When palladium monogermanide (PdGe) in P4/nmm is calculated with r²SCAN, the V/N is 15.7 Å3/atom. Experiment gives PdGe (Pnma) a volume of 15.75 Å³/atom (diffraction).